First-principles data

Within r2SCAN, MnCuCo4Sn2 (P4/mmm) (remark: doubtful: it relaxed to a cell whose proportions differ from the given one's by over 8%) is found to have an electronic density of states near the Fermi level (within about 0.4 eV) of 0.627 states/eV per atom, a near-E_F spin polarization of -30.36 % and a max. atomic spin moment m_s of 3.529 μB.
Within r2SCAN, monoclinic Pt2CuAl4 intermetallic (C2/m) is found to have a theoretical density of 9.240 g/cc, an average nearest-neighbor distance ⟨d_NN⟩ of 2.561 angstrom, a lattice parameter a of 8.825 angstrom, a b-axis lattice constant of 3.812 angstrom, a lattice constant c of 6.087 angstrom and a cell angle beta (conventional cell) of 99.66 deg.
orthorhombic YLuAu6 intermetallic (Pmm2) (-0.75% [001] uniaxial strain) was studied in r2SCAN, where its maximum distance from Y to its first-shell neighbors equals 3.080 angstrom and its average transverse strain equals 0.327 %.
Within PBEsol, trigonal Te (tellurium) (P3121) (+1.2% [0001] uniaxial strain) (remark: doubtful: it relaxed to a cell whose proportions differ from the given one's by over 8%) is found to have a cell volume per atom of 31.7 Å3/atom. In the lab, unstrained Te (P3121) shows a volume of 34.00 Å³/atom (diffraction).
rhombohedral cobalt palladium platinum telluride (CoPd2PtTe6) (R-3) was studied in PBEsol, where its calculated band gap equals 0.00 eV.
trigonal Hg2Pb4S5Se (P3m1) (lattice parameters set to Cd4Hg2S5Se values) was studied in r2SCAN, where its calculated band gap equals 0.00 eV.
NaBi2TaO6 (R3) (R3 order with 46% unlike pairs) was studied in PBEsol, where its E_f equals -1.93 eV atom⁻¹.
cubic SiCl4 (silicon(IV) chloride) (I-43m) (under 0.5 GPa pressure) was studied in MACE-MPA-0+D3(BJ) (machine-learned potential), where its cell volume per atom equals 32.7 Å3/atom.
Within r2SCAN, Ti2TaNbCo12 (P4/mmm) (+0.8% uniaxial strain along [100]) is found to have a lattice constant c of 3.562 angstrom, a theoretical density of 9.780 g/cc, an average nearest-neighbor distance ⟨d_NN⟩ of 2.510 angstrom, a smallest first-neighbour distance of cobalt of 2.502 angstrom, a maximum distance from Co to its first-shell neighbors of 2.564 angstrom and an average transverse strain of -0.264 %.
CrO (P42/mmc) was studied in LDA, where its net magnetic moment μ equals 0.00 Bohr magnetons per atom.
Within EAM (force field), MoNi7 (P-6m2) is found to have an isotropic shear modulus μ (Hill approximation) of 43.77 GPa, a polycrystalline Young's modulus (Hill) of 119.8 GPa, a C11 of 232.2 GPa, a C12 of 179.3 GPa, a C13 of 69.82 GPa and a C33 of 269.0 GPa.
Within PET-OMat-S+D3(BJ) (machine-learned potential), W4Se5Te3 (Cm) is found to have a cell volume per atom of 21.8 Å3/atom.
Within HSE06+D3(BJ), monoclinic platinum vanadium sulfide (PtV2S6) (C2/m) (under 1.5 GPa pressure) is found to have a calculated band gap of 0.00 eV.
rhombohedral NaSr2O2I (R-3m) was studied in PBEsol (remark: without LO-TO splitting), where its highest optical phonon frequency at Γ equals 444 1/cm.
cubic calcium yttrium oxide (CaY2O4) (Fd-3m) was studied in PBEsol, where its compression modulus equals 120 GPa.
alpha-silver antimony disulfide (C2/c) (biaxially strained by +1.2% in the (100) plane) was studied in PET-OMat-S (machine-learned potential), where its strain energy per atom equals 0.594 meV/atom and its direction-averaged in-plane stress σ_ip (positive for tension) equals 0.321 GPa.
Within r2SCAN, tetragonal manganese gallium germanide (Mn5Ga2Ge) (I-4m2) (under biaxial strain of +2% in the (001) plane, other dimensions fixed) (remark: not the ground state) is found to have an electronic density of states near the Fermi level (within about 0.4 eV) of 0.729 states/eV per atom, a max. atomic spin moment m_s of 3.968 μB, a strain energy per atom of 5.498 meV/atom and a direction-averaged in-plane stress σ_ip (positive for tension) of 2.858 GPa.
Within LDA, trigonal cadmium mercury zinc telluride (CdHgZnTe3) (P3m1) is found to have a hole effective mass m_h* harmonically averaged over directions of 0.082 mₑ, an isotropic shear modulus μ (Hill approximation) of 17.24 GPa, a polycrystalline Young's modulus (Hill) of 46.89 GPa, a C11 of 82.01 GPa, a C12 of 43.04 GPa and a C13 of 39.95 GPa.
cubic nickel silicide (Ni7Si) (Fm-3m) (+2.4% [111] uniaxial strain) was studied in LDA, where its calculated band gap equals 0.00 eV.
Within PET-OMat-S+D3(BJ) (machine-learned potential), monoclinic C5H10N2Te2 (C2/c) (under 6 GPa pressure) is found to have a cell volume per atom of 8.3 Å3/atom.
Within HSE06, cinnabar-type mercury(II) selenide (P3221) is found to have a calculated direct band gap of 1.507 eV. Experiment gives HgSe (F-43m) a band gap of 0.0 eV (zero-gap material).
Ti5Ni3 (P4/mmm) was studied in MS0, where its electronic density of states near the Fermi level (within about 0.2 eV) equals 0.895 states/eV per atom.
Within r2SCAN, tetragonal potassium lanthanum hafnium oxide (KLaHf2O6) (P4/mmm) is found to have an isotropic shear modulus μ (Hill approximation) of 101.6 GPa, a polycrystalline Young's modulus (Hill) of 257.2 GPa, a C11 of 349.9 GPa, a C12 of 76.54 GPa and a C13 of 105.0 GPa.
Within HSE12s, tetragonal InLuH4F2 (I4/mmm) is found to have a calculated band gap of 3.28 eV.
Within r2SCAN, monoclinic NiCoZr4Ge2Si2 (Cm) is found to have a cell volume per atom of 16.3 Å3/atom.
monoclinic Mn2Fe2Pt4Ni5 intermetallic (Cm) was studied in PET-OMat-S (machine-learned potential), where its cell volume per atom equals 13.0 Å3/atom.
TaNb5Co4Ni2 (Imm2) was studied in TM, where its electronic density of states near the Fermi level (within about 0.4 eV) equals 0.883 states/eV per atom, its near-E_F spin polarization equals 12.25 % and its max. atomic spin moment m_s equals 0.917 μB.
tetragonal Ru2BaSiP (I4mm) was studied in PBEsol, where its theoretical density equals 6.864 g/cc, its average nearest-neighbor distance ⟨d_NN⟩ equals 2.532 angstrom, its lattice parameter a equals 4.137 angstrom, its lattice constant c equals 11.27 angstrom and its mean Ba-site bond distance (CN = 22) equals 3.616 angstrom.
Within PET-MAD-S 1.6 (machine-learned potential), LaZn2 (Imma) is found to have a cell volume per atom of 22.0 Å3/atom. When it is measured, the volume is 23.00 Å³/atom (diffraction).
rhombohedral zinc scandium tin oxide (ZnSc2SnO6) (R3) was studied in QSGW, where its calculated band gap equals 6.09 eV.
Within MACE-MPA-0 (machine-learned potential), Sn3Si (I-42d) is found to have a cell volume per atom of 25.1 Å3/atom.
Within WC, rhombohedral indium gallium phosphide (In6GaP7) (R3) is found to have a calculated band gap of 0.72 eV.